{"compound": "MgIrCuAl", "space_group": "F-43m", "method": "rev-vdW-DF2", "elastic constant C44 [GPa]": 90.03, "Poisson's ratio (Hill average)": 0.351}
{"compound": "Ti3Ir2PtAl3", "space_group": "P-62m", "method": "PBEsol", "formation energy [eV/atom]": -0.88}
{"compound": "La4IrIn3", "space_group": "Pmm2", "method": "r2SCAN", "remark": "without LO-TO splitting", "highest zone-center phonon [cm-1]": 151}
{"compound": "CaB2SiO6", "space_group": "R-3", "system": "biaxial ε_∥ = +2%, (11-20) plane", "method": "r2SCAN", "lowest optical phonon at the zone centre (negative if imaginary) [cm⁻¹]": 175.8, "mean electronic relative permittivity": 2.950, "long-wavelength refractive index (mean over directions)": 1.717}
{"compound": "CdK2SiSe4", "space_group": "I-4", "method": "PBEsol", "remark": "without LO-TO splitting", "highest zone-center phonon [cm-1]": 407}
{"compound": "HgBa2O2Br2", "space_group": "C2/m", "system": "-1.2% [001] uniaxial strain", "method": "r2SCAN", "lowest optical phonon at the zone centre (negative if imaginary) [cm⁻¹]": 62.85, "mean electronic relative permittivity": 3.637, "long-wavelength refractive index (mean over directions)": 1.907}
{"compound": "Ga2NP", "space_group": "R3m", "system": "uniaxial strain ∥ [1-100]: +2%, transverse dimensions constant", "method": "TASK", "theoretical band gap [eV]": 0.00}
{"compound": "Al2Mn2SiGe", "space_group": "Imma", "method": "LDA", "remark": "doubtful: it includes the strain energy of another functional's geometry", "energy of mixing from MnAlGe and MnAlSi in the P4/nmm structure [meV/atom]": 6.256}
{"compound": "NaRhS2", "space_group": "P-3m1", "method": "WC", "volume [Å³/atom]": 17.7}
{"compound": "tetragonal Fe2B", "space_group": "I4/mcm", "system": "at 16 GPa", "method": "HSE06", "lowest optical phonon at the zone centre (negative if imaginary) [cm⁻¹]": -164.1}
{"compound": "CuGeF6", "space_group": "P-1", "system": "-1% biaxial strain in the (001) plane", "method": "r2SCAN+rVV10", "magnetic moment [μB/atom]": 0.12}
{"compound": "ordered Ta0.5Nb0.5Mo3", "space_group": "P4/mmm", "method": "PBEsol", "volume [Å³/atom]": 15.8}
{"compound": "delafossite silver aluminate", "space_group": "R-3m", "system": "biaxial ε_∥ = -0.75%, (10-10) plane", "lab value": "unstrained AgAlO2 (R-3m): optical gap 3.6 eV (powder, diffuse reflectance)", "method": "r2SCAN", "theoretical band gap [eV]": 1.94}
{"compound": "ordered Mg0.5Zn0.5O", "space_group": "P63mc", "system": "P = 1.5 GPa", "method": "r2SCAN", "lattice constant a [Å]": 3.227, "lattice constant c [Å]": 10.39, "density [g/cm³]": 4.313, "mean distance to the nearest neighbour [Å]": 1.963, "shortest distance from O to its first shell of neighbours [Å]": 1.956, "longest distance from O to its first shell of neighbours [Å]": 1.977}
{"compound": "CuRbCs4O2Te", "space_group": "P4/mmm", "system": "+2.25% [110]/[001] shear strain", "method": "r2SCAN", "theoretical band gap [eV]": 0.96}
{"compound": "AlAcLi2Te3S", "space_group": "Cm", "method": "mBJ", "hole mass (harmonic mean over directions) [m_e]": 0.693}